Simulation summary

Formula & Symmetry & System & Method & Remark & Result & experimental value \\
\hline
MgGeHf$_{2}$O$_{6}$ & #146 & - & rev-vdW-DF2 & - & density 7.417 g/cm³; mean distance to the nearest neighbour 2.069 Å; lattice constant a 5.442 Å; lattice constant c 14.40 Å; mean distance from the Hf site to its 6 nearest neighbours 2.099 Å & - \\
KBiTe$_{2}$ & #166 & +1.6% biaxial (0001) strain at constant perpendicular cell length & WC & - & electron effective mass 0.14 m_e & - \\
PdPtOTe & #25 & - & DFT-r2SCAN & doubtful: it includes the strain energy of another functional's geometry & formation energy -0.27 eV/atom & - \\
MgNb$_{3}$ & #223 & - & PET-OMAD-S (machine-learned potential) & - & bulk modulus 128 GPa & - \\
GeSi$_{3}$ & #156 & +2% biaxial (10$\bar{1}$0) strain at constant perpendicular cell length & Tersoff (force field) & - & energy relative to the unstrained cell 10.99 meV/atom; mean in-plane stress, positive in tension 4.080 GPa & - \\
As$_{2}$S$_{3}$ & #2 & - & MACE-MPA-0+D3(BJ) (machine-learned potential) & - & volume 24.1 Å³/atom & volume = 24.42 Å³/atom (diffraction) \\
Mg$_{2}$Zn$_{3}$O$_{5}$ & #166 & external pressure of 6 GPa & DFT (LDA) & - & electron effective mass 0.30 m_e & - \\
GeSi$_{5}$N$_{8}$ & #6 & (001) in-plane biaxial strain of +2% & GFN1-xTB (tight binding) & - & volume 11.8 Å³/atom & - \\
K$_{2}$TaNbO$_{6}$ & #123 & [110], [001] shear strain component = +3% & HSE06@PBE & - & calculated band gap 3.47 eV & unstrained KTa0.5Nb0.5O3 (alloy): band gap = 3.6 eV \\
GaAlN$_{2}$ & #166 & - & PET-OMat-S (machine-learned potential) & - & shear modulus (Hill average) 155.3 GPa; Young's modulus (Hill average) 375.1 GPa; elastic constant C11 480.0 GPa; elastic constant C12 103.9 GPa; elastic constant C13 58.64 GPa; elastic constant C33 520.9 GPa & - \\
BaZrAl$_{6}$ & #123 & - & PET-OMat-S (machine-learned potential) & - & bulk modulus 60 GPa & - \\
CoPdSi$_{4}$ & #166 & same cell size and shape as CoNiSi$_{4}$ & DFT-PBE & - & density of states within about 0.4 eV of the Fermi level 0.185 states/eV per atom & - \\
C-type La$_{2}$O$_{3}$ & - & - & DFT-PBEsol & - & static dielectric constant 17.3 & La2O3 (Ia-3): static permittivity = 17 (film, electrical measurement) \\
LuYTa2O8 & C2 & - & SevenNet-l3i5 (machine-learned potential) & - & formation energy -3.26 eV/atom & - \\
Ag2TaNbO6 & R-3 & - & DFT-PBE & without LO-TO splitting & highest zone-center phonon 863 cm-1 & - \\
orthorhombic NiGe & #62 & +0.8% [100] uniaxial strain & PET-MAD-S 1.6 (machine-learned potential) & - & energy relative to the unstrained cell 0.223 meV/atom; uniaxial stress, positive in tension 0.670 GPa & - \\